Calculated properties

formula & symmetry & theory & computed energy gap [eV] & experiment \\
\hline
Si$_{2}$O$_{3}$S & C2 & HSE & 6.06 & - \\
NbS$_{2}$Br$_{2}$ & C2/m & HSEsol & 2.42 & - \\
CuZn$_{2}$GaTe$_{4}$ & I$\bar{4}$2m & DD-r²SCANH with spin-orbit coupling & 1.55 & - \\
Na5ScO2F4 & P-3m1 & HSE & 6.08 & - \\
SnHPO$_{3}$ & Cc & r²SCAN+rVV10 & 3.76 & - \\
(CH$_{4}$N$_{2}$)(C$_{2}$N$_{2}$S$_{4}$) & P1 & r²SCAN+D3 & 2.50 & - \\
K$_{2}$TlTaTe$_{4}$ & I$\bar{4}$2m & HSE & 1.96 & - \\
Mg$_{3}$O(CN$_{2}$)$_{2}$ & R3m & HSE & 4.00 & - \\
NaBe$_{2}$AlSe$_{4}$ & I$\bar{4}$ & HSE & 3.32 & - \\
HgCd$_{2}$F$_{6}$ & P$\bar{3}$m1 & HSE & 3.92 & - \\
double perovskite Cs$_{2}$NaLuCl$_{6}$ & - & HSE & 6.89 & - \\
LaC$_{2}$ & Pa$\bar{3}$ & GGA-PBE & 0.00 & LaC2 (I4/mmm): band gap 0 eV (a metal, no gap) \\
Sr$_{3}$FeO$_{5}$ & Immm & r²SCAN+U+rVV10 & 0.00 & - \\
V$_{5}$Al$_{2}$B$_{4}$ & Immm & r²SCAN & 0.00 & - \\
TlCu$_{2}$GaSe$_{4}$ & Pmn2$_{1}$ & r²SCAN & 0.00 & - \\
NaSbSe$_{2}$ & Fdd2 & HSE & 1.44 & NaSbSe2 (Fm-3m): band gap 1.3 eV (298 K, approximate) \\